Calculations on Ra2Nb5O9 (P4/mmm) with DFT-r2SCAN yield a ΔEf of -2.76 eV per atom.

With DFT-r2SCAN, we obtain for Ti3P-type Nb3Si a bulk elastic modulus of 190 GPa.

Calculations on a Cr dopant on a Zr site in orthorhombic perovskite lead zirconate (No. 55) with r2SCAN, against HSE06's band edges yield a position of the defect's donor level below E_CBM of 2.81 eV, an acceptor level position above Ev of 1.22 eV and a deepest defect energy level (above the VBM or below the CBM, whichever is closer) of 1.22 eV.

With the study of adsorption in HSE06+D4 (starting from r2SCAN's structures), we obtain for the (100) Ga4V2O9 surface (No. 12) an E_ads of H2O (HSE06+D4) of -0.83 eV, an E_ads of NH3 (HSE06+D4) of -1.17 eV and an E_ads(H2O) − E_ads(NH3) (HSE06+D4) of 0.34 eV.

With DFT-r2SCAN, we obtain for NaPd3O4 (No. 223) a bulk elastic modulus of 187 GPa.

With r2SCAN+rVV10, we obtain for Ca2V3O8 (No. 12) a ρ_calc of 3.89 g/cm³, an energy above the convex hull of competing phases of 34 meV per atom and an atomization energy per atom of 6.20 eV per atom.

Calculations on Ta6Fe7 (R-3m) with DFT-r2SCAN yield a mean atomic volume of 14.3 Å³/atom.

Calculations on Ti4BN2 (Cmcm) with DFT-r2SCAN yield a shear modulus μ of 148 GPa and a Young modulus of 365 GPa.

Calculations on Bi15InNb16O64 (P1) with DFT-r2SCAN yield a mean atomic volume of 13.6 Å³/atom.

With DFT-r2SCAN, we obtain for the (310) Sr3Au4Al4 surface (No. 217) a surface energy of 0.92 J/m².

Calculations on the (111) surface of Zr2As3Se (P4mm) with DFT-PBEsol yield a surface energy of 0.84 J/m².

Calculations on Y6Ni2Cu (No. 71) with r2SCAN+rVV10 yield an elongation of the Wulff shape of 1.03, a degree of flatness of the equilibrium particle shape of 1.01, a percentage of total facet area from the dominant form in the equilibrium morphology of 21 %, a weighted surface energy of the Wulff shape of 1.255 J/m², an E_f of a 5 nm nanoparticle of 0.039 eV per atom and a Wadell sphericity of the Wulff polyhedron of 0.96.

Calculations on TbTiPH (No. 129) with DFT-r2SCAN yield a ρ_calc of 6.58 g/cm³ and a DOS at the Fermi level of 0.347 per eV per atom.

With r2SCAN+rVV10, we obtain for the (111) surface of double perovskite Cs2BiCuCl6 (Fm-3m) an IP of 4.57 eV.

Calculations on the (10-17) trigonal dititanium carbide surface (No. 166) with DFT-r2SCAN yield a surface energy of 2.16 J/m².

With DFT-r2SCAN, we obtain for TbCu2In (No. 225) a ΔEf of -0.38 eV per atom.

Calculations on La4SbTe7 (No. 115) with DFT-r2SCAN yield a ΔEf of -1.59 eV per atom.

With DFT-r2SCAN, we obtain for xenotime-type lutetium phosphate a mean atomic volume of 11.5 Å³/atom. In experiments on LuPO4 (I41/amd), the volume is 11.44 Å³/atom (298 K, diffraction).

Calculations on Hf3ZrO (R-3) with DFT-r2SCAN yield a ρ_calc of 11.55 g/cm³, an energy above the convex hull of competing phases of 16 meV per atom, an atomization energy per atom of 6.71 eV per atom and a DOS at the Fermi level of 0.40 per eV per atom.

With DFT-r2SCAN, we obtain for the (310) Sm2ErGa2 surface (No. 127) a surface energy of 1.23 J/m².

With DFT-r2SCAN, we obtain for the (10-10) surface of ThFe5 (P6/mmm) a DFT-r2SCAN adsorption energy of atomic oxygen of -2.992 eV.

With DFT-r2SCAN, we obtain for the (111) surface of Ca2Rh3Si5 (C2/c) a surface energy of 1.30 J/m².

With DFT-r2SCAN, we obtain for the (101) MgPd2Cu surface (No. 139) a workfunction of 3.99 eV.

With DFT-r2SCAN, we obtain for the (331) Nb3Cr3C surface (No. 227) (ISPIN = 1) a surface energy of 3.09 J/m².

Calculations on LiCoN (Pnma) with DFT-r2SCAN yield a ΔEf of -0.26 eV per atom.

With DFT-r2SCAN, we obtain for Sc2MnOs3 (No. 194) a ρ_calc of 12.17 g/cm³, an energy above the convex hull of competing phases of -21 meV per atom, an atomization energy per atom of 6.37 eV per atom and a DOS at the Fermi level of 0.77 per eV per atom.

Calculations on the (10-10) surface of NiCuSb2 (P-3m1) (no spin) with DFT-r2SCAN yield a surface energy of 0.72 J/m².

Calculations on SrCu2O2 (No. 141) with DFT-r2SCAN yield an ε_elec from r2SCAN of 5.59.

With DFT-r2SCAN, we obtain for CaLaCo4As4 (P4/mmm) (remark: the magnetic order is undecided) a maximum on-site magnetic moment of 0.95 μ_B, a saturation magnetisation μ_0M_s of 0.26 T, a magnitude of the spin polarisation P at the Fermi energy of 13 % and an energy change from FM to the most stable non-FM ordering of 4 meV per magnetic atom.

With r2SCAN+rVV10, we obtain for ZnHfN2 (No. 33) a magnetic moment of 0.00 μB per atom.

Calculations on baghdadite (Ca3ZrSi2O9) with DFT-HSE06 yield a calculated smallest direct gap of 6.46 eV.

With DFT-r2SCAN, we obtain for the neutral O vacancy in pyrochlore gadolinium stannate a M_tot(with vacancy) − M_tot(pristine) of 0.00 μ_B.